At the PBE+SOC level, AlGaNAs in P3m1, No. 156 shows an electronic density of states near the Fermi level (within about 0.2 eV) of 0.097 states/eV per atom.
At the r²SCAN+rVV10 level, Ti$_{2}$SiGe in C2/m, No. 12 ((001) plane strained biaxially by -3.6%) shows an electronic density of states near the Fermi level (within about 0.2 eV) of 0.456 states/eV per atom and an average v$_{F}$ of 3.695 10⁵ m/s.
At the r²SCAN level, NiKAs$_{3}$O$_{9}$ in P-6c2, No. 188 shows a maximum local spin moment of 1.720 Bohr magnetons.
According to r²SCAN+rVV10, an atomically thin sheet of Ge$_{2}$SeTe (uniaxial strain of -2% in the sheet plane, transverse to the shortest primitive vector) has a m$_{e}$* of 0.13 m0.
According to GGA-PBE, Tl$_{2}$SbBi in P-4m2, No. 115 has a V/N of 41 Å3/atom.
According to PBE+D3(BJ), WSeTe in Pm, No. 6 ((001) plane strained biaxially by -1%) has a V/N of 23 Å3/atom.
At the GGA-PBE level, Ga$_{2}$InPAs$_{2}$ in Imm2, No. 44 ((001) biaxial strain, ε$_{∥}$ = -3%, ε$_{⊥}$ = 0) shows a reciprocal of the direction-averaged inverse hole effective mass of 0.125 m0.
According to PET-OMat-S (machine-learned potential), MgCd$_{2}$Te$_{3}$ in I-4m2, No. 119 has a K$_{0}$ of 35 GPa.
At the rSCAN level, rock-salt ZnS in Fm-3m (remark: doubtful: it includes the strain energy of another functional's geometry) shows a formation energy per atom of -0.7 eV atom⁻¹. In the lab, ZnS (phase not stated) shows a formation enthalpy of -202.9 kJ/mol (298 K).
According to mBJ, CdMgGeSiO$_{6}$ in R3, No. 146 ((0001) plane strained biaxially by -3%) has a calculated smallest direct gap of 5.607 eV.
At the r²SCAN+rVV10 level, B1 LaN (ε_[001] = -2.4%, uniaxial) shows a V/N of 18 Å3/atom. Experiment gives unstrained LaN (Fm-3m) a volume of 18.62 Å³/atom (diffraction).
According to revPBE, SnIn in C2/m, No. 12 has an electronic density of states near the Fermi level (within about 0.2 eV) of 0.470 states/eV per atom and an average v$_{F}$ of 13.25 10⁵ m/s.